Computed values

1. Zn₁₆TiW₇O₃₂ (space group C2): r2SCAN+U volume 13 Å³/atom
2. Sr₆BeSi₆O₁₈ (space group P1): DFT-r2SCAN volume 14 Å³/atom
3. BaNd₂CoO₅ (space group Immm): r2SCAN+U volume 15 Å³/atom; vs measured: volume = 14.87 Å³/atom (diffraction)
4. Hg₈Cd₇TcTe₈S₈ (space group P1): DFT-r2SCAN volume 30 Å³/atom